Experiment gives SrBi2O6 (P-31m) a = 5.541, c = 5.34 Å (diffraction). SrBi2O6 (P-31m) was studied in r²SCAN+rVV10, where its lattice constant a equals 5.560 Å and its lattice constant c equals 5.306 Å.
Measurements on LaScO3 (Pnma) find a volume of 13.31 Å³/atom (diffraction). orthorhombic LaScO3 (Pnma) was studied in r²SCAN0, where its volume equals 13.2 Å³ per atom.